DFT results

cubic TiO2 in Fd-3m, Ge_Ti center, 1 out of 8 by GGA-PBEsol (remark: doubtful: it includes the strain energy of another functional's geometry) => substitution energy 4.16 eV
monoclinic Hg3BiSbS2Cl8 in Cm by r²SCAN+D3(BJ) => density 5.326 g/cm³, mean distance to the nearest neighbour 2.536 Å, lattice constant a 12.98 Å, lattice constant b 7.443 Å, lattice constant c 9.223 Å, β of the conventional cell 116.4 °
trigonal Sn2PtSSe5 in P3m1, As_S center, 1 out of 4 by MACE-MPA-0 (machine-learned potential) (remark: doubtful: it includes the strain energy of another functional's geometry) => substitution energy -0.01 eV
monoclinic ordered ZnS0.6Se0.4 in C2 by PET-OMat-S+D3(BJ) (machine-learned potential) => volume 20.7 Å³ per atom
c-BP, O_P center, 1 out of 27 by r²SCAN => net spin moment of the cell 0.999 μB, largest spin moment on one atom 0.312 μB
rock-salt YSe in Fm-3m by MACE-MPA-0 (machine-learned potential) => volume 24.1 Å³ per atom [observed: volume 23.76 Å³/atom (diffraction)]
skippenite (Bi2Se2Te) in R-3m, sheet, 2 layers by PBE+D3(BJ) => ionization potential 5.48 eV
hexagonal BN in P-6m2, two-dimensional structure, 1L by PBE0@PBE => ionization potential 7.02 eV
tetragonal BaCuZnAs2 in I-4m2, Ni_Zn center, 20% Ni-doped by r²SCAN => density of states within about 0.4 eV of the Fermi level 0.377 states/eV per atom
(010) orthorhombic TaNb2C3 surface in Immm, t_film = 6.7 Å by GGA-PBE => calculated band gap 0.00 eV
stishovite (SiO2), (100) facet, t_film = 14.8 Å by GGA-PBE => mean distance to the nearest neighbour 1.757 Å, distance between the film's outermost nuclei 14.51 Å, shortest distance between two atoms 1.700 Å
beta-Si3N4 by HSE06@PBE => calculated widest gap near the Fermi level 5.727 eV, calculated gap between filled and empty levels 5.727 eV [observed: Si3N4 (amorphous): band gap 5.0 eV (approximate value)]
Sc2S2Se in I-4m2, (100) surface, 5.7 Å film by LDA => ionization potential 5.57 eV
rhombohedral ordered SnS1.25Te0.75 in R3m by GGA-PBEsol => formation energy -0.28 eV per atom
alpha-FeSO4 by GGA-PBE => net magnetic moment 0.67 μB per atom
pyrochlore La2Ti2O7 in Fd-3m, Al substituting for Ti, 1 in 8 by r²SCAN (remark: doubtful: it includes the strain energy of another functional's geometry) => substitution energy 3.61 eV
Cu2InGaO4 in P-3m1 by HSEsol => calculated band gap 1.62 eV
CsPbBr3 in I4/mcm, (100) surface, 4.2 Å film by PET-OMat-S (machine-learned potential) => surface energy 0.16 J/m²
RbAu4In2 in I4/mcm, neutral Au-on-In antisite, 28-atom cell by r²SCAN => mean outward shift of the defect site's first shell of neighbours -0.001 Å, largest shift of a host atom 0.070 Å
monoclinic MgSn5O6 in Cm, two-dimensional structure, 1L by PBE+D3(BJ) => formation energy -1.38 eV per atom
InI in Cmcm by PBE+SOC => formation energy -0.57 eV per atom [observed: formation enthalpy -116.3 kJ/mol, or -0.6027 eV/atom (298 K)]
(010) monoclinic ordered Hf0.5Zr0.5S2 surface in P21/m, t_film = 3.8 Å by GGA-PBEsol => ionization potential 6.41 eV
(0001) hexagonal ordered Hf0.25Zr0.75 surface in P63/mmc, t_film = 5.1 Å by GGA-PBEsol => surface energy 1.70 J/m²
Al2PSb in P-4m2, neutral Sb-on-P antisite, 32-atom cell by HSE => calculated widest gap near the Fermi level 1.335 eV, calculated gap between filled and empty levels 1.335 eV
hexagonal ZrSiC2 in P63mc by GGA-PBE => volume 13.5 Å³ per atom
orthorhombic ordered CuGa0.5Al0.5O2 in Pnnm by HSEsol => calculated band gap 2.98 eV [observed: CuGa0.5Al0.5O2 (alloy, R-3m): band gap 2.84 eV (optical absorption)]
trigonal InGaAlAs3 in P3m1, neutral As_In center, supercell size: 24 atoms by GGA-PBEsol => calculated gap between filled and empty levels 0.000 eV
CsRbTiF6 in P3m1, (11-20) surface, 12.1 Å film by GGA-PBE => electron affinity 3.20 eV
scheelite-type RbTcO4 by revPBE => calculated band gap 3.43 eV
Ga2Al3P2As3 in Imm2 by GGA-PBEsol => hole mass (harmonic mean over directions) 0.328 m_e
monoclinic ordered Cs0.5Rb0.5GaS2 in C2, neutral Rb_Cs center, supercell size: 32 atoms by HSE => calculated widest gap near the Fermi level 4.014 eV, calculated gap between filled and empty levels 4.014 eV
1T-TiSe2 in P-3m1 by r²SCAN (remark: doubtful: it includes the strain energy of another functional's geometry) => formation energy -1.27 eV per atom